DFT results

wurtzite gallium arsenide in P6_3mc, no. 186, pressure: 0.5 GPa; GW (G0W0 from PBE); computed energy band gap 0.88 eV [measured: GaAs (cubic, F-43m) at ambient pressure: band gap 1.42 eV (direct)]
Al2LaLuO6 in R32, no. 155; HSE06; computed energy band gap 6.60 eV
Cd7HgTe8 in Cm; HSE06@PBE; computed energy band gap 1.27 eV
TeO2 in P43212; PBEsol; computed energy band gap 2.73 eV [measured: optical gap 3.75 eV (α)]
AlGa2P3 in Imm2, no. 44; PBEsol; computed energy band gap 1.47 eV
paraelectric lithium niobate; HSE03; computed energy band gap 3.54 eV [measured: LiNbO3 (R3c): band gap 4.09 eV (UV absorption edge)]
ordered Sn0.5Ge0.5S0.5Se1.5 in P3m1, no. 156, biaxial ε_∥ = -0.8%, (0001) plane; GW (G0W0 from PBE); computed energy band gap 0.59 eV
GeHfNi in F-43m, no. 216; r2SCAN; computed energy band gap 0.72 eV
macedonite (lead titanate); rev-vdW-DF2; computed energy band gap 1.69 eV
GeMg2O6Ti in R3, no. 146, biaxial ε_∥ = -2.4%, (10-10) plane; PBE; computed energy band gap 3.21 eV
Al2Ga3InN6 in P3m1, no. 156; PBE; computed energy band gap 0.90 eV
ordered Sb2P1.5As1.5Al in P3m1, no. 156; r²SCAN0; computed energy band gap 0.00 eV
CsRbCl2 in P4/mmm; GW (G0W0 from PBE); computed energy band gap 7.60 eV
Hf2O6PbSr in Pmm2, no. 25; PBE0@PBE; computed energy band gap 5.40 eV
Al2CaO6Zr in R32, no. 155, in the CaAl2TiO6 lattice; rSCAN; computed energy band gap 4.27 eV
CdI2-type vanadium ditelluride, +2% uniaxial strain parallel to [0001]; LDA; computed energy band gap 0.00 eV